Calculations on Li2AgSO4F (P-42m) with BLYP (remark: doubtful: the cell and its end members may not have kept one structure) yield a mixing energy relative to Ag3SO4F and Li3SO4F in the P-43m structure of 48.78 meV/atom.

With LDA, we obtain for Cs2H2FCl3 (Fmm2) (uniaxial strain ε = -2.4% along [100]) an atomic volume of 24.8 Å³ per atom.

Calculations on WAl5 (R-3c) with GGA-PBEsol yield an atomic volume of 15.2 Å³ per atom.

With HISS, we obtain for Ti4PdAu (Cmmm) (remark: without LO-TO splitting) a highest phonon wavenumber at q = 0 (without LO–TO splitting) of 344 cm^-1.

Calculations on Ga5AlN6 (P3m1) with PET-OMAD-S+D3(BJ) (machine-learned potential) yield a mean phonon thermal conductivity κph at a temperature of 300 K of 153.4 W m-1 K-1, a phonon thermal conductivity perpendicular to the c-axis at room temperature of 176.1 W m-1 K-1, a lattice thermal conductivity κL along c at room temperature of 108.2 W m-1 K-1 and a lattice thermal conductivity (κxx + κyy + κzz)/3 at room temperature with one isotope per element of 172.2 W m-1 K-1.

Calculations on BeZnTe2 (I-42d) with GGA-PBEsol yield a compression modulus of 55 GPa.

Calculations on InAl5As3Sb3 (P3m1) (-1% isotropic strain within the (11-20) plane) with PET-OMAD-S (machine-learned potential) yield an atomic volume of 26.5 Å³ per atom.

Calculations on In2Al2PAs3 (P-4m2) (-1% biaxial strain in the (110) plane) with PET-MAD-S 1.6+D3(BJ) (machine-learned potential) (remark: without LO-TO splitting) yield a highest phonon wavenumber at q = 0 (without LO–TO splitting) of 383 cm^-1.

With GGA-PBEsol, we obtain for CeSeH (P63/mmc) a magnetization M of 0.33 μB per atom.

With r2SCAN+D3(BJ), we obtain for Sr2TeCl2 (P-3m1) an atomic volume of 31.6 Å³ per atom.

With SevenNet-l3i5 (machine-learned potential), we obtain for H2CdO2 (Cm) (+2% isotropic strain within the (001) plane) an E(ε) − E(0) of 1.644 meV/atom and an avg. in-plane stress (+ = tension) of 1.217 GPa.

Calculations on Sb6S3Se2Te4 (Cm) (at p = 3 GPa) with rVV10 yield an a-axis lattice constant of 21.45 Å, a lattice parameter b of 4.122 Å, a cell length c of 9.901 Å, a ρ_calc of 5.874 g/cm3, a mean distance to the closest neighbouring atom of 2.837 Å and a minimum distance from Te to its nearest neighbors of 2.966 Å.

Calculations on RbLiGeF6 (P312) with HSE06+BSE yield an electron–hole binding energy of the lowest direct excitonic state of 3.180 eV, a lowest dipole-allowed exciton energy of 6.460 eV and a refractive index at 589 nm including excitonic effects of 1.448.

Calculations on BaSrLa2Pt8 (Immm) (with the lattice vectors of BaSrLa2Au8) with GGA-PBEsol yield a lowest zone-center optical phonon frequency (negative if imaginary) of 29.69 cm^-1.

With GGA-PBEsol, we obtain for LiTaRuSn (F-43m) a lowest zone-center optical phonon frequency (negative if imaginary) of 157.8 cm^-1, an average high-frequency dielectric constant of 22.21, a mean phonon thermal conductivity κph at a temperature of 300 K of 18.78 W m-1 K-1, a lattice thermal conductivity (κxx + κyy + κzz)/3 at room temperature with one isotope per element of 19.87 W m-1 K-1, a static refractive index n(0) averaged over directions of 4.713 and a birefringence n∥ − n⊥ relative to the optic axis of 0.000.

Calculations on InPd2Cu (Fm-3m) with r²SCAN yield a ρ_calc of 10.63 g/cm3, a mean distance to the closest neighbouring atom of 2.707 Å, an a-axis lattice constant of 6.253 Å and an average In-site bond length (8 nearest neighbors) of 2.707 Å.

With GGA-PBEsol, we obtain for Sc2PdAg (Fm-3m) an atomic volume of 18.3 Å³ per atom.

Calculations on Ti3Co2Ga3 (P-62m) with MACE-MPA-0 (machine-learned potential) yield a ΔHf of -0.50 eV atom⁻¹.

With r²SCAN, we obtain for In2AlP2As (P-3m1) an atomic volume of 19.9 Å³ per atom.

Calculations on Rb4MgP2 (R-3m) with HSE yield a compression modulus of 15 GPa.

Calculations on Ni6Ga4AlIn (I4/mmm) with optB86b-vdW yield a ΔHf of -0.37 eV atom⁻¹.

With GGA-PBEsol, we obtain for Y3Au2Ga (P4/mmm) (uniaxial strain ε = +0.75% along [100]) a lowest zone-center optical phonon frequency (negative if imaginary) of 47.23 cm^-1.

Calculations on FeTiF6 (P-1) (on the lattice of MnTiF6) with GGA-PBEsol yield an average DOS within approximately ±0.4 eV of the Fermi level of 0.497 states/eV per atom and a maximum local spin moment of 3.638 Bohr magnetons.

Calculations on Ge6S2Se3Te (C2/m) with GGA-PBEsol yield a compression modulus of 48 GPa.

Calculations on ZnTl2 (I4/mcm) with r²SCAN (remark: doubtful: it relaxed to a cell whose proportions differ from the given one's by over 8%) yield an atomic volume of 25.3 Å³ per atom.

Calculations on Rh4As4SeS3 (Cm) with r²SCAN yield an average distance d_avg from S to the 4 nearest atoms of 2.411 Å and an average distance d_avg from Se to the 4 nearest atoms of 2.460 Å.

Calculations on VPd2Zn (Fmmm) with r²SCAN yield an atomic volume of 14.3 Å³ per atom.

In the lab, Sn2S3 (Pnma) shows a band gap of 1.1 eV (single crystal, 300 K, indirect, XPS and IPES). Calculations on Sn2S3 (R-3m) with HSE yield a calculated band gap of 0.00 eV.

With r2SCAN+SOC, we obtain for CaCu2Zn2 (I4/mmm) an average DOS within approximately ±0.2 eV of the Fermi level of 0.396 states/eV per atom.

With r²SCAN, we obtain for MgGaAlSeSTe2 (P1) (+1% biaxial strain in the (010) plane) an a-axis lattice constant of 5.980 Å, a lattice parameter b of 5.942 Å, a cell length c of 6.918 Å, a ρ_calc of 4.042 g/cm3, a mean distance to the closest neighbouring atom of 2.432 Å and a first-shell Ga bond distance (max.) of 2.621 Å.

Measurements on C5H3ClN2O2 (P1) at ambient pressure find a volume of 11.50 Å³/atom (100 K, diffraction). With HSE06+D3(BJ), we obtain for C5H3ClN2O2 (P1) (at 4 GPa) an atomic volume of 9.7 Å³ per atom.

With MACE-MPA-0 (machine-learned potential), we obtain for TiNbAl4 (F-43m) a compression modulus of 162 GPa.